Computed values

compound, symmetry, system, theory, remark, result, experiment
tetragonal S1 Se3 Zn4, #121, -1% uniaxial strain along [001], HSE06, -, theoretical minimum direct band gap 2.594 eV, -
triclinic Ag1 Al1 Br1 Cl3, #1, on the lattice of AgGaCl3Br, GW (G0W0@HSE06), -, theoretical minimum direct band gap 6.653 eV, -
monoclinic Ag1 Au1 Ba2 O4, #12, -, SCAN+rVV10, -, theoretical minimum direct band gap 1.638 eV, -
trigonal Ga3 In3 N8 Y2, #156, -, r²SCAN, -, theoretical minimum direct band gap 0.900 eV, -
Au2AsPO8, C2, +2.4% uniaxial strain along [010], HSE06, -, theoretical minimum direct band gap 3.606 eV, -
monoclinic Ba4 Br1 I4 P1, #12, +1.6% biaxial strain in the (100) plane, PBEsol, -, theoretical minimum direct band gap 1.644 eV, -
tetragonal B1 Mg3 N3, #123, -1.6% biaxial strain in the (001) plane, MN12-SX, -, theoretical minimum direct band gap 1.726 eV, -
Na2AuPO4, I-42m, on the lattice of Na2AgPO4, HSE06, -, theoretical minimum direct band gap 3.022 eV, -
tetragonal Ge1 O2 Sn1, #99, -, HSE06, -, theoretical minimum direct band gap 2.771 eV, -
trigonal B1 Ga1 N1 P1, #156, -, HSE06, -, theoretical minimum direct band gap 1.443 eV, -
rhombohedral As1 In2 P1, #166, -, PBEsol, doubtful: the gap is so narrow that the bands may be crossed or inverted, theoretical minimum direct band gap 0.125 eV, -
cubic Au1 Cl3 Na4, #221, -, r²SCAN, -, theoretical minimum direct band gap 4.034 eV, -
tetragonal Al1 In1 P2, #115, "+3% biaxial strain in the (001) plane, other dimensions held", WC, -, theoretical minimum direct band gap 1.257 eV, "Al0.5In0.5P (alloy, F-43m): smallest direct gap 2.61 eV (film, 6e+17 carriers per cm³, p-type cladding layer in laser structure, photoreflectance)"
rhombohedral Mg1 O3 Si1, #161, at 3 GPa, M06, -, theoretical minimum direct band gap 8.757 eV, "Mg1 O3 Si1 (enstatite, Pbca) at ambient pressure: band gap 8.8 eV (300 K, normal-incidence specular reflectance)"
Al5BN6, P31m, +3% uniaxial strain along [0001], DD-RSH-CAM, -, theoretical minimum direct band gap 6.571 eV, -
KTaO3, Pm-3m, +0.5% uniaxial strain along [110], ωB97X, -, theoretical minimum direct band gap 9.069 eV, "unstrained KTaO3 (Pm-3m): smallest direct gap 4.15 eV (295 K, spectroscopic ellipsometry)"
KAuSe, Cmcm, -, HSE12s, -, theoretical minimum direct band gap 3.003 eV, -
tetragonal Cl4 Cs2 I2 Te1, #139, at 4.5 GPa, CAM-B3LYP, -, theoretical minimum direct band gap 4.604 eV, -
wurtzite CdSe, P63mc, +1% biaxial strain in the (10-10) plane, r²SCAN, -, theoretical minimum direct band gap 1.025 eV, "unstrained CdSe (hexagonal, P63mc): band gap 1.8 eV"
monoclinic O3 Sn2, #12, -1% biaxial strain in the (001) plane, evGW0@r2SCAN, -, theoretical minimum direct band gap 3.119 eV, -
orthorhombic Al1 Ga1 In1 P3, #25, on the lattice of InGaAlAs3, r²SCAN, -, theoretical minimum direct band gap 1.327 eV, -
orthorhombic O3 Ti1 Zn1, #36, +3% uniaxial strain along [010], HSE06, -, theoretical minimum direct band gap 3.880 eV, unstrained O3 Ti1 Zn1 (R-3): band gap 3.1 eV
Hg2Cd3S4Se, R3m, +3% biaxial strain in the (0001) plane, HISS, -, theoretical minimum direct band gap 1.155 eV; E(ε) − E(0) 14.74 meV/atom; direction-averaged in-plane stress σ_ip (positive for tension) 2.989 GPa, -
rhombohedral Al2 As3 In5 P4, #160, +2.4% biaxial strain in the (0001) plane, BLYP, -, theoretical minimum direct band gap 0.346 eV, -
open-framework Si (Si24), Cmcm, -, sX-LDA, -, theoretical minimum direct band gap 0.807 eV, "smallest direct gap 1.51 eV (single crystal, optical absorption)"
cubic K1 Na2 Sb1, #225, +1.6% biaxial strain in the (001) plane, HSE06@PBE, -, theoretical minimum direct band gap 1.327 eV, unstrained K1 Na2 Sb1 (Fm-3m): band gap 1.0 eV
CsNaOsO4, I-4, on the lattice of RbNaOsO4, DD-r2SCANH, -, theoretical minimum direct band gap 4.845 eV, -
monoclinic As1 Cl1 Se1, #12, at 2 GPa, DD-PBE0, -, theoretical minimum direct band gap 1.849 eV, -
Cs2KAt3, P-3m1, -, DD-r2SCANH, -, theoretical minimum direct band gap 5.415 eV, -
rhombohedral Al1 Ga1 Sb2, #160, -, r²SCAN, -, theoretical minimum direct band gap 0.828 eV, -
trigonal Al1 P1 Si1, #156, "-4.5% biaxial strain in the (0001) plane, other dimensions held", B3LYP, -, theoretical minimum direct band gap 3.579 eV, -
AgCuAl2O4, P-6m2, -1.2% biaxial strain in the (0001) plane, M06-SX, -, theoretical minimum direct band gap 3.860 eV, -